tin sesquioxide [R-3] by optB86b-vdW -> ρ 5.53 g/cm^3, decomposition energy (negative if stable) 49 meV per atom
Zn2Ta2O7 [C2/m], (010) face by DFT (r2SCAN) (remark: perhaps lowered by a distortion) -> surface energy 0.8 J m-2
β-tin tetraborate by DFT (r2SCAN) -> cell volume per atom 9 A^3/atom
Au2Al2Sn [P-3m1] by DFT (r2SCAN) -> ΔHf -0.2 eV atom⁻¹
BaAg2SiS4 [I222], pH: 7 by a Pourbaix diagram (r2SCAN, with tabulated energies of ions and oxides) -> ΔG_pbx (pH 7, 1.23 V) 4.34 eV atom⁻¹, dissolved plus gaseous atom fraction on an O- and H-free basis (pH = 7, E = 1.23 V) 100 %, volume of oxygen-bearing solid decomposition products relative to the original volume at 1.23 V and pH 7 0.0
BaPd2Zn2 [Fddd] by r2SCAN+rVV10 -> ρ 7.38 g/cm^3, decomposition energy (negative if stable) 50 meV per atom, E_coh 3.42 eV atom⁻¹, N(EF) 0.44 per eV per atom
AlSnO(BO3) [Pnma] by hybrid DFT (HSE06) -> cell volume per atom 11 A^3/atom
Ca3Rh2P2 [Pbcm] by hybrid DFT (HSE06) -> calculated Eg 0.0 eV
MgIrF6 [R-3] by DFT (r2SCAN) -> cell volume per atom 12 A^3/atom
FeSi-type ruthenium monosilicide by the study of doping limits (r2SCAN, against HSE06's band edges) -> upper limit of the Fermi level under n-type doping, measured down from the CBM -0.304 eV, EF − EV at the p-type doping limit -1.18 eV
Zr8N5 [C2/m], (101) face by DFT (r2SCAN) -> surface energy 2.1 J m-2
Ta6C3N [R3], (20-25) face by DFT (r2SCAN) -> surface energy 3.0 J m-2